DFT results

Calculations on V2NiCu in P4/mmm with vdW-DF-cx (remark: doubtful: it includes the strain energy of another functional's geometry) yield a formation enthalpy of 0.0 eV per atom.

Calculations on Ga2Se3S2 in Cm with r2SCAN+D3(BJ) yield a calculated energy band gap of 1.3 eV.

With AM05, we obtain for Ni3Sn in I4/mmm, #139 a formation enthalpy of -0.2 eV per atom. Experimentally, Ni3Sn (P63/mmc) has a formation enthalpy of -93.8 kJ/mol, or -0.243 eV per atom.

With SevenNet-0+D3(BJ) (machine-learned potential), we obtain for YLuPSbO8 in I-4m2, #119 a formation enthalpy of -2.7 eV per atom.

Calculations on TaP in Cmcm, #63 with HSE06 (remark: without LO-TO splitting) yield a highest phonon wavenumber at q = 0 (without LO–TO splitting) of 432 cm⁻¹. When TaP (I41md) is measured, the highest zone-centre phonon is 411 cm⁻¹ (single crystal, Raman at room temperature).

With r2SCAN, we obtain for BaMgAg2V2O8 in P-3, #147 (+0.75% [1-100] uniaxial strain) (remark: without LO-TO splitting) a highest phonon wavenumber at q = 0 (without LO–TO splitting) of 878 cm⁻¹.

Calculations on CdMg3Te4 in R3m with revM06 yield a calculated smallest direct gap of 3.911 eV. Experiment gives CdMg3Te4 (alloy, F-43m) a band gap of 2.8 eV (film).

Calculations on AgAlSe2 in P3m1, #156 (+1.5% [1-100] uniaxial strain) with GW (G₀W₀@HSE06) yield a calculated energy band gap of 2.2 eV. In the lab, unstrained AgAlSe2 (I-42d) shows a band gap of 2.55 eV.